DFT results

At the LDA level, InGaAl2Se6 [Cm] (-1.2% biaxial strain in the (001) plane) shows a volume of 26 A^3/atom.
According to PET-OMAD-S (machine-learned potential), GeTiO4 [#113] has a volume of 10 A^3/atom.
At the PBE level, InHgEu2 [#225] shows a volume of 30 A^3/atom.
At the PET-MAD-S 1.6 (machine-learned potential) level, MoWGe2Si2 [#38] shows a volume of 14 A^3/atom.
According to PET-OMAD-S (machine-learned potential), Y2In3AlN6 [Pmm2] (at 4 GPa) has a volume of 12 A^3/atom.
At the PET-OMat-S (machine-learned potential) level, ZnCdSSe [#156] shows a volume of 25 A^3/atom.
According to rigid-ion Morse (force field), TiZrSr2O6 [#87] has a volume of 13 A^3/atom.
According to PET-OMat-S (machine-learned potential), Mn2MgS4 [#227] has a volume of 20 A^3/atom.
At the SevenNet-l3i5 (machine-learned potential) level, GaAlIn2As4 [#6] (+1% [100] uniaxial strain) shows a volume of 27 A^3/atom.
According to GFN1-xTB (tight binding), Ti3HfN4 [#12] has a volume of 9 A^3/atom.
At the r2SCAN level, Al5AgTi2 [#3] shows a volume of 16 A^3/atom.
At the CHGNet 0.3.0 (machine-learned potential) level, VHfSr3O7 [#107] shows a volume of 14 A^3/atom.
According to PBE, Ga2PAs [P3m1] (at 3 GPa) has a volume of 22 A^3/atom.
At the r2SCAN+D3(BJ) level, W3TaS8 [#25] ((010) biaxial strain, ε = +1%) shows a volume of 19 A^3/atom.
At the revPBE+D3(BJ) level, Ga2NAs [#156] shows a volume of 17 A^3/atom.
According to MACE-MPA-0 (machine-learned potential), Ru4GeSn [#187] has a volume of 15 A^3/atom.
At the PBE level, ε-Fe (+3% [11-20] uniaxial strain) (remark: doubtful) shows a volume of 10 A^3/atom. In experiments on unstrained Fe (Im-3m), the volume is 11.76 Å³/atom (298 K, diffraction).
At the PET-MAD-S 1.6 (machine-learned potential) level, InGa2P2As [#44] shows a volume of 23 A^3/atom.
According to PBEsol, ZrHfN2 [#187] (ordered P-6m2 structure with 25% unlike-atom pairs) has a volume of 12 A^3/atom.
At the PBE+U level, NiMn2Rb3F9 [#194] shows a volume of 16 A^3/atom.
At the PET-MAD-S 1.6 (machine-learned potential) level, MoWTaP3 [#8] shows a volume of 15 A^3/atom.
According to PBEsol, Pb3GeSi6 [#160] has a volume of 26 A^3/atom.
According to r2SCAN, GaInP2 [#156] has a volume of 23 A^3/atom.
At the PBEsol level, Ga3InO6 [#146] shows a volume of 10 A^3/atom.